DFT results

triclinic ordered AgIn0.5Al0.5SSe in #1; MACE-MPA-0 (machine-learned potential) (remark: without LO-TO splitting); top optical phonon: 394 cm-1
NbMoSi in P-62m; HISS; density of states within about 0.2 eV of the Fermi level: 0.236 states/eV per atom
IrRh2Pt in I-4m2; DFT (PBEsol) (remark: without LO-TO splitting); top optical phonon: 225 cm-1
monoclinic ordered SnPbS0.5TeSe0.5 in #6; rVV10; energy of formation: -0.41 eV/atom
tetragonal Ag5AuIn2 in #139; r2SCAN+SOC; energy of formation: -0.07 eV/atom
cubic Hf3Sn in #223; rev-vdW-DF2 (remark: without LO-TO splitting); top optical phonon: 205 cm-1
orthorhombic CrC in #63, same cell size and shape as CrB; hybrid DFT (HSE06); theoretical band gap: 0.00 eV
tetragonal Mg3GeSe4 in #121; DFT (LDA); mean electronic relative permittivity: 6.236; long-wavelength refractive index (mean over directions): 2.497; birefringence (extraordinary less ordinary index): -0.072
monoclinic MnVCo6In4 in #12; PBEsol+DMFT; largest lasting moment of a d shell in the paramagnet: 3.423 μB; largest instantaneous moment of a d shell: 3.606 μB
cubic Zn2LaCu in #216; WC; density of states within about 0.2 eV of the Fermi level: 0.432 states/eV per atom; mean Fermi velocity: 4.806 10⁵ m/s
tetragonal ordered Cs1.5K0.5Te in #115; r2SCAN-L; theoretical band gap: 1.95 eV
cubic Au3VSe4 in #215; hybrid DFT (HSE06); theoretical band gap: 1.25 eV
ZnO in F-43m, -2.4% uniaxial strain along [001]; PET-OMAD-S (machine-learned potential) (remark: without LO-TO splitting); top optical phonon: 388 cm-1; vs experiment: ZnO (P63mc): highest zone-centre phonon = 552 cm⁻¹ (the silent B1 mode, at 10 K, by inelastic neutron scattering, on a single crystal)
Hg4STe3 in P3m1; r2SCAN+D3(BJ); volume: 32.5 Å³/atom
trigonal PtAuNi2Si2 in #156; DFT (PBEsol); volume: 13.7 Å³/atom
hexagonal NaCaLuH6 in #174; DFT (r2SCAN); mean electron mass: 1.03 m_e
tetragonal LiZnAs in #129; PET-MAD-S 1.6 (machine-learned potential); energy of formation: -0.56 eV/atom
tetragonal ThNBr in #129, -0.5% biaxial strain parallel to (001); DFT (r2SCAN); volume: 22.7 Å³/atom
orthorhombic Yb2AgRu3Si4 in #21; DFT (r2SCAN); density of states within about 0.4 eV of the Fermi level: 2.344 states/eV per atom; highest zone-centre vibration of the computed cell: 427.1 cm⁻¹; energy of mixing from YbRu2Si2 and YbAg2Si2 in the I4/mmm structure: 22.93 meV/atom
Eu2O2S in P-3m1; hybrid DFT (HSE06); net moment: 2.40 μB/atom
rhombohedral Ta2Nb3V in #166; WC (remark: doubtful: it includes the strain energy of another functional's geometry); energy of formation: 0.09 eV/atom
Ca2Zn2SeS3 in C2; DFT (r2SCAN); hole mass (harmonic mean over directions): 0.745 m_e
hexagonal ordered Sr0.5Ca0.5As in #187; SCAN; volume: 28.7 Å³/atom
AuSnSb2 in Cmmm; hybrid DFT (HSE06); energy of formation: 0.02 eV/atom
cubic Cu6Zn2N in #225; DFT (r2SCAN); theoretical band gap: 0.00 eV
tetragonal YMoGe in #129; SevenNet-l3i5 (machine-learned potential); volume: 20.3 Å³/atom
monoclinic InGa4AlNP5 in #8; DFT (r2SCAN); energy of formation: -0.47 eV/atom
orthorhombic MnCo in #51, -0.5% biaxial strain parallel to (001); PET-OMat-S (machine-learned potential); volume: 10.3 Å³/atom
Cd2Zn3S2Se3 in Imm2, +0.5% biaxial strain in the (001) plane; DFT (PBEsol) (remark: without LO-TO splitting); top optical phonon: 294 cm-1
rhombohedral CuSnCl6 in #148; DFT (PBEsol); density of states within about 0.2 eV of the Fermi level: 0.617 states/eV per atom; spin polarisation near the Fermi level: -94.45 %; largest spin moment on one atom: 0.483 μB
Ba2SrCaSb2 in P-4m2; optB88-vdW; shear modulus (Hill average): 11.46 GPa; Young's modulus (Hill average): 30.13 GPa; elastic constant C11: 44.37 GPa; elastic constant C12: 17.01 GPa; elastic constant C13: 17.97 GPa; elastic constant C33: 48.53 GPa
ThCr2Si2-type BaRh2As2 in I4/mmm; DFT (PBEsol); density of states within about 0.2 eV of the Fermi level: 0.639 states/eV per atom